First-principles data

1. Mn2NiCuSb2 (space group R3m, No. 160): DFT (PBEsol) electronic DOS in a window of about ±0.2 eV centered on the Fermi energy 0.376 states/eV per atom, spin polarisation of the electronic states near the Fermi level -1.10 %, maximum atom-resolved spin moment 3.760 Bohr magnetons
2. VCuO2 (space group P63/mmc, No. 194), under 3 GPa: SevenNet-l3i5 (machine-learned potential) cell volume per atom 11 Å³ per atom
3. Li4AgCl5 (space group R-3m, No. 166): PET-OMAD-S (machine-learned potential) ΔE_f -1.6 eV/atom
4. Ti3W2Al11 (space group P4mm, No. 99): EAM (force field) (remark: without LO-TO splitting) top zone-centre optical mode 290 cm^-1
5. Sc2Al3B3N8 (space group Pm): r2SCAN meta-GGA electron band mass 1.37 m_0
6. Pb2TiSnO6 (space group P4/mmm): DFT (PBE) (remark: doubtful) electron band mass 0.73 m_0
7. Cr2O3 (chromia) (space group R-3c, No. 167), under 2.5 GPa: DFT (PBE) cell volume per atom 10 Å³ per atom; vs experimental value: Cr2O3 (R-3c) at ambient pressure: volume = 9.64 Å³/atom (diffraction)
8. In4NP3 (space group R3m, No. 160), -2% axial strain in the [1-100] direction: GFN1-xTB (tight binding) cell volume per atom 24 Å³ per atom
9. Al4B3P7 (space group Cm, No. 8): PET-OMat-S+D3(BJ) (machine-learned potential) min. optical phonon freq. at Γ (imag. as negative) 104.2 cm^-1
10. HgBa2CdO4 (space group P4/mmm, No. 123), using the HgBa2CuO4 cell parameters: DFT (PBEsol) average nearest-neighbour interatomic distance 2.188 Å, mean distance d_avg of the 4 nearest atoms from the Cd site 1.936 Å
11. Cs2Au2I3Cl3 (space group Fmm2, No. 42): DFT (PBE) cell volume per atom 39 Å³ per atom
12. InGa3Se2S2 (space group P3m1): revTPSS harmonic average of the effective mass of holes over crystal directions 0.314 m_0